Computed values

Task: estimate the hybrid DFT (HSE06) result for rock-salt ScP [Fm-3m].
Answer: cell volume per atom 18.7 Å³ per atom
Experiment gives ScP (Fm-3m) a volume of 18.74 Å³/atom (diffraction).

Q: What does PET-MAD-S 1.6 (machine-learned potential) give for GeO4Ti [Cmmm] (+1.5% uniaxial strain along [001])?
A: The cell volume per atom is 9.9 Å³ per atom.